Computed values

YF3 (P-3c1) / HSE06 / volume per atom 11.5 Å3/atom [expt.: YF3 (Pnma): volume = 11.95 Å³/atom (diffraction)]